Computed values

HSE06 hybrid DFT gives rhombohedral BaTiO3 [R3m] (+2% biaxial strain in the (0001) plane, other dimensions held) a calculated lowest direct bandgap of 4.704 eV. Experimentally, unstrained BaTiO3 (tetragonal, P4mm) has a smallest direct gap of 3.13 eV (single crystal, 298 K, from k^2 extrapolation, optical absorption edge).
r2SCAN meta-GGA gives FeCu [P-6m2] a near-Fermi-level density of states (DOS, window half-width ≈ 0.2 eV) of 0.559 states/eV per atom, a Fermi-surface average of v_F of 4.700 10⁵ m/s, a spin polarization near E_F of -48.97 % and a largest single-site spin moment (m_max) of 2.843 Bohr magnetons. In experiments on Fe0.5Cu0.5 (alloy, Fm-3m), the ordered moment is 2.35 μB (for Fe, low-temperature saturation magnetization).
DFT (PBEsol) predicts that MnCrO4 [Cmmm] (-0.75% strain applied along the [100] axis) has a maximum first-shell O–neighbour separation r_max of 1.891 angstrom and a mean lateral strain ε_lat of 0.128 %.
r2SCAN meta-GGA gives ordered In0.5Al0.5As0.75P0.25 [Fmm2] a cell parameter a of 8.235 angstrom, a b of 8.257 angstrom, a cell parameter along the c axis of 11.68 angstrom, a density ρ of 4.510 g/cm³ and an average nearest-neighbor distance of 2.466 angstrom.
r2SCAN meta-GGA predicts that ordered Cd0.2Mg0.8O [I-4m2] has a density ρ of 3.801 g/cm³, an average nearest-neighbor distance of 1.997 angstrom, a cell parameter a of 3.285 angstrom, a cell parameter along the c axis of 23.44 angstrom and an average distance from the Mg site to its 4 nearest neighbors of 1.978 angstrom.
SevenNet-l3i5+D3(BJ) (machine-learned potential) gives Al3NP2 [P3m1] (+3% equibiaxial strain in (0001)) a minimum optical phonon frequency ω_min at the Γ point (imaginary modes negative) of 86.54 cm^-1.
DFT (PBEsol) predicts that δ-AuSn [P63/mmc] (-3% biaxial strain in the (11-20) plane) (remark: without LO-TO splitting) has a top zone-centre optical mode of 194 cm^-1.
DFT (PBE) predicts that Sr2TiHfO6 [Amm2] (-2% biaxial strain in the (001) plane) has a volume of 13.1 Å³/atom.
GW (G0W0 from PBE) predicts that ordered Mg0.5Zn0.5O [P3m1] (-3% equibiaxial strain in (0001)) has a calculated lowest direct bandgap of 3.602 eV. Measurements on Mg0.5Zn0.5O (alloy, P63mc) find a band gap of 4.5 eV (film).
AM05+SOC gives hexagonal close-packed iridium (biaxially strained by +2% in the (0001) plane, cell otherwise fixed) a near-Fermi-level density of states (DOS, window half-width ≈ 0.2 eV) of 1.294 states/eV per atom.
DFT (PBEsol) predicts that NbBa2YO6 [P4/mmm] has a C44 of 57.55 GPa.
r2SCAN meta-GGA gives Mg6Se5Te [P3m1] a minimum optical phonon frequency ω_min at the Γ point (imaginary modes negative) of 29.09 cm^-1, a one-third of the trace of the high-frequency dielectric tensor of 4.393 and a n_∞ (orientational average) of 2.096.
r2SCAN meta-GGA predicts that MgNi3O4 [Pm-3n] has a near-Fermi-level density of states (DOS, window half-width ≈ 0.4 eV) of 0.238 states/eV per atom.
rev-vdW-DF2 predicts that B2NAs [P-6m2] has a density ρ of 3.387 g/cm³, an average nearest-neighbor distance of 1.766 angstrom, a cell parameter a of 3.059 angstrom and an average distance from the As site to its 3 nearest neighbors of 1.766 angstrom.
rigid-ion Morse (force field) gives ordered Sn0.5Ge0.25Si0.25O2 [Cmmm] (-1% equibiaxial strain in (010)) a volume of 10.2 Å³/atom.
r2SCAN meta-GGA gives ordered Tl3Si0.5Ge0.5F7 [Cmmm] (-1.2% equibiaxial strain in (100)) an effective mass of electrons of 0.48 m0.
HSE06@PBE predicts that antimonselite (antimony selenide) has a calculated lowest direct bandgap of 1.392 eV. Measurements on it find a smallest direct gap of 1.17 eV (orthorhombic, 298 K).
optB88-vdW predicts that Ag2PdO2 [Immm] (+2.25% shear strain between [010] and [001]) has a ΔE vs. the undeformed cell of 0.205 meV atom⁻¹ and a shearing stress (τ) of 0.205 GPa.
HSE06 hybrid DFT predicts that SrBi2TiO6 [P4/mmm] has a magnetization M of 0.22 μB per atom.
WC predicts that a 2D sheet of vanadium disulfide (VS2) has a vacuum work function of 5.56 eV.
DFT-LDA gives Sn3MgS4 [Pmm2] (under 4.5 GPa pressure) (remark: doubtful) a near-Fermi-level density of states (DOS, window half-width ≈ 0.2 eV) of 0.019 states/eV per atom.
DFT (PBE) predicts that Al3InN4 [Amm2] (Imm2 order) has an E_f of -0.94 eV per atom.
DFT (PBEsol) predicts that NiTiGe [Pnma] (under 9 GPa pressure) has a cell parameter a of 6.063 angstrom, a b of 3.650 angstrom, a cell parameter along the c axis of 6.979 angstrom, a density ρ of 7.707 g/cm³, an average nearest-neighbor distance of 2.387 angstrom and a shortest Ni–neighbor distance in the first coordination shell of 2.308 angstrom. In the lab, NiTiGe (NiTiSi type, Pnma) at ambient pressure shows a density of 7.11 g/cm³ (293 K, X-ray density, X-ray diffraction). In the lab, NiTiGe (Pnma) shows a = 6.244, b = 3.747, c = 7.147 Å (powder, experimental cell quoted from ICSD 53862, on the paper's own axes).
r2SCAN+D3(BJ) gives AgCsF2 [P4/mmm] a volume of 21.0 Å³/atom.
PET-OMat-S (machine-learned potential) gives Al2TiCo [P4/mmm] a volume of 13.9 Å³/atom.
r2SCAN meta-GGA predicts that Be3HgS2Se2 [Pmm2] (-1% equibiaxial strain in (010)) has an effective mass of electrons of 0.30 m0.
RPBE gives cubic cadmium fluoride (remark: without LO-TO splitting) a top zone-centre optical mode of 271 cm^-1. In experiments on it, the highest zone-centre phonon is 315 cm⁻¹ (300 K, Raman scattering).
DFT-LDA predicts that zinc-blende GaP [F-43m] has a density ρ of 4.278 g/cm³, an average nearest-neighbor distance of 2.333 angstrom, a cell parameter a of 5.387 angstrom and an average distance from the Ga site to its 4 nearest neighbors of 2.333 angstrom. Measurements on it find a density of 4.13 g/cm³ (zincblende, 300 K) and a = 5.451 Å (cubic, 300 K).
HSE06@PBE predicts that ordered Sn0.3Si0.7 [Imm2] (remark: doubtful: the step to a band edge, which was taken from another method's bands, may not hold here) has a calculated lowest direct bandgap of 0.953 eV.
DFT (PBE) gives ordered Sr0.5Ca0.5HfO3 [Pmm2] (remark: doubtful: it includes the strain energy of another functional's geometry) an E_f of -3.23 eV per atom.
DFT (PBE) gives cubic Heusler Mn3Ge [Fm-3m] (remark: doubtful) a density ρ of 8.257 g/cm³, an average nearest-neighbor distance of 2.494 angstrom, a cell parameter a of 5.759 angstrom and a smallest separation between any manganese atom and another atom of 2.494 angstrom.
r2SCAN meta-GGA gives Mg2CdZnO4 [Pm] (+1.6% biaxial strain in the (001) plane) a volume of 13.0 Å³/atom.